DFT (PBEsol) run on chalcopyrite AgInS2 (I-42d), -1% biaxial strain in the (110) plane (remark: without LO-TO splitting) finished: highest optical phonon frequency at Γ = 316 cm⁻¹
DFT (PBE) run on SnHfSrPbO6 (Pmmm) finished: electron band mass = 0.50 m0
PBE+U run on W2NiCoO8 (C2/m) finished: formation energy = -1.89 eV atom⁻¹
DFT-LDA run on titanium(IV) telluride (TiTe2), 2D form (remark: without LO-TO splitting) finished: highest optical phonon frequency at Γ = 280 cm⁻¹
DFT (PBE) run on Ba3SnTi2O9 (Cmm2) (remark: doubtful: it includes the strain energy of another functional's geometry) finished: formation energy = -2.74 eV atom⁻¹
PBE+D3(BJ)-ATM run on NbAu3Se4 (P-43m) finished: electron band mass = 0.19 m0
DFT (PBE) run on WIn2O6 (P42/mnm), under biaxial strain of +2% in the (001) plane finished: softest optical mode frequency at q = 0 (negative if unstable) = 53.32 cm⁻¹
DFT (PBE) run on Co20Al3C6 (Fm-3m) finished: length of lattice vector a = 10.33 Å
DFT-LDA run on β-quartz silicon(IV) oxide finished: calculated band gap = 5.31 eV; vs expt.: SiO2 (P3221): optical gap 8.5 eV (the onset of absorption, not the exciton's peak, at 80 K, by optical absorption, on a single crystal)
DFT (PBEsol) run on InGaAlN3 (Imm2) finished: atomic volume = 12.3 A^3/atom
DFT-LDA run on ordered Mg0.25Cd0.25Zn0.5O (Pmm2), -3% biaxial strain in (100), no Poisson relaxation (remark: doubtful) finished: static dielectric constant ε0 = 8.4
DFT (PBEsol) run on ordered HfSe1.5Te0.5, 2D form, +2.4% in-plane biaxial strain finished: energy relative to the unstrained structure = 9.887 meV/atom, average in-plane stress (tensile positive) = 1.616 N/m
DFT (PBEsol) run on face-centered cubic gold finished: bulk elastic modulus = 177 GPa; vs expt.: bulk modulus 171.7 GPa (298 K, adiabatic, from single-crystal constants)
DFT (r2SCAN) run on Al4NSb3 (Cmmm) (remark: doubtful) finished: mean density of states in a window of roughly ±0.2 eV centred on EF = 0.356 states/eV per atom
DFT-LDA run on TaCoS4 (P-6m2), under 0.5 GPa finished: calculated band gap = 0.00 eV
DFT (r2SCAN) run on ordered In0.25Ga0.25Al0.5N (P-6m2), under 8 GPa finished: atomic volume = 11.1 A^3/atom